Formula & Symmetry & System & Functional & Remark & Result & measured \\
\hline
Na$_{2}$GeSe$_{3}$ & P2$_{1}$/c & $\mathrm{Br_{Se}}$ center (site 2 of 3), 1 out of 24 & TM & doubtful & theoretical largest energy gap near the Fermi level 0.979 eV & undoped Na2GeSe3 (P21/c): band gap 2.6 eV (absorption edge in optical transmission) \\
TaNbAgS$_{4}$ & - & $\mathrm{Vac_{Nb}}^{0}$ center in a sheet, 28-site supercell & HSE06 & - & near-Fermi-level density of states (DOS, window half-width ≈ 0.4 eV) 0.389 states/eV per atom & - \\
Mg3Y2Co2 & Cmmm & (100) surface, 3.7 Å film & HSE06 & - & magnetic moment per atom 0.32 μB/atom & - \\
AgGaP$_{2}$SeS$_{5}$ & P1 & - & MACE-MPA-0+D3(BJ) (machine-learned potential) & - & polycrystalline shear modulus in the Voigt-Reuss-Hill approximation 17.44 GPa; polycrystalline Young's modulus (Hill) 44.48 GPa; maximum phonon frequency at Γ (simulation cell) 538.9 cm^-1; mixing energy relative to AgGaP$_{2}$S$_{6}$ and AgGaP$_{2}$Se$_{6}$ in the C2 structure 5.124 meV per atom; Hill-averaged Poisson ratio 0.276 & - \\
Mn$_{2}$HfWO$_{8}$ & Cmmm & (010) surface plane, slab thickness = 10.5 Å & r2SCAN+rVV10 & not the ground state & E$_{surf}$ 0.55 J/m² & - \\
GaAl4PAs4 & Cm & (010) surface, 4.0 Å film & PBEsol & - & EA 3.76 eV & - \\
Nb2CoNi3 & P63/mmc & - & PBEsol & - & formation energy -0.20 eV/atom & - \\
SnTaNbO$_{6}$ & Cm & - & PBEsol & - & mean atomic volume 14.4 A^3/atom & - \\